{"formula": "CuInF₄(1 0 0) surface", "sg": "C2/m", "case": "6.9 Å film", "xc": "DFT (PBEsol)", "work function [eV]": 5.26}
{"formula": "D022 TaAl₃(1 0 0) surface", "case": "7.7 Å film", "measured": "TaAl3 (phase not stated): work function = 3 eV (1500 K, approximate)", "xc": "DFT (PBEsol)", "work function [eV]": 4.41}
{"formula": "D022 VAl3", "sg": "I4/mmm", "case": "(100) surface, 3.7 Å film", "xc": "DFT (PBEsol)", "work function [eV]": 4.44}
{"formula": "Al₂SeS", "case": "bromine-for-sulfur substitution in a sheet, 1 in 8", "xc": "DFT (PBEsol)", "remark": "doubtful", "work function [eV]": 3.99}
{"formula": "TiSi₂", "case": "thin (001)-oriented layer, about 8 Å thick, with Hf for the outermost Ti", "xc": "DFT (PBE)", "work function [eV]": 3.57}
{"formula": "CuAlSe₂", "sg": "Amm2", "case": "2D sheet, 2 layers", "xc": "rev-vdW-DF2", "work function [eV]": 4.67}
{"formula": "VWN₂(1 0 0) surface", "sg": "Imm2", "case": "5.6 Å film", "xc": "DFT (r2SCAN)", "work function [eV]": 4.58}
{"formula": "Ta₅Nb(1 0 0) surface", "sg": "P2/m", "case": "8.5 Å film", "xc": "DFT (PBEsol)", "work function [eV]": 3.90}
{"formula": "TaWMo₂Si₈(0 1 0) surface", "sg": "Cmm2", "case": "11.8 Å film", "xc": "DFT (PBE)", "work function [eV]": 4.39}
{"formula": "Co₂Pd(11-20) surface", "sg": "P-3m1", "case": "6.6 Å film", "xc": "DFT (LDA)", "work function [eV]": 4.56}
{"formula": "Li₂PtSb(1 1 0) surface", "sg": "F-43m", "case": "13.5 Å film", "xc": "DFT (PBE)", "work function [eV]": 4.04}
{"formula": "MgPb(1 0 0) surface", "sg": "C2/m", "case": "21.9 Å film", "xc": "vdW-DF2", "work function [eV]": 3.52}
{"formula": "AuZr2", "sg": "I4/mmm", "case": "(001) surface, 11.4 Å film", "xc": "DFT (LDA)", "work function [eV]": 4.21}
{"formula": "HfTaSe₄", "sg": "C2/m", "case": "2D sheet, 1 layer", "xc": "PBE+D3(BJ)", "work function [eV]": 4.79}
{"formula": "HfSnS₂Se₂", "sg": "P2/m", "case": "2D sheet, 1 layer", "xc": "PBE+D3(BJ)", "work function [eV]": 5.89}
{"formula": "Lu4IrCuZn2", "sg": "R-3m", "case": "(10-10) surface, 5.5 Å film", "xc": "DFT (r2SCAN)", "work function [eV]": 3.43}
{"formula": "In2AlNSb2", "sg": "I-4m2", "case": "(100) surface, 8.2 Å film", "xc": "DFT (PBE)", "work function [eV]": 4.17}
{"formula": "CoAgSn₂(1 0 0) surface", "sg": "Pmn2₁", "case": "5.8 Å film", "xc": "DFT (PBE)", "work function [eV]": 4.16}
{"formula": "face-centered tetragonal In(0 0 1) surface", "case": "20.2 Å film", "measured": "In (I4/mmm): work function = 4 eV", "xc": "DFT (r2SCAN)", "work function [eV]": 4.07}
{"formula": "C", "sg": "Fmmm", "case": "2D sheet, 2 layers", "measured": "C (graphene, P63/mmc): work function = 4.6 eV (monolayer)", "xc": "r2SCAN+rVV10", "work function [eV]": 4.33}
{"formula": "MoPb₂(0001) surface", "sg": "P6₄22", "case": "7.6 Å film", "xc": "revPBE", "work function [eV]": 3.35}
{"formula": "MoNiSi(1 1 0) surface", "sg": "F-43m", "case": "9.9 Å film", "xc": "DFT (r2SCAN)", "work function [eV]": 4.93}
{"formula": "RuRhCoAl₃(0 1 0) surface", "sg": "Amm2", "case": "8.3 Å film", "xc": "DFT (PBE)", "work function [eV]": 4.58}
{"formula": "Ca₂Au₂Pb(1 0 0) surface", "sg": "P4/mbm", "case": "7.8 Å film", "xc": "DFT (LDA)", "work function [eV]": 3.49}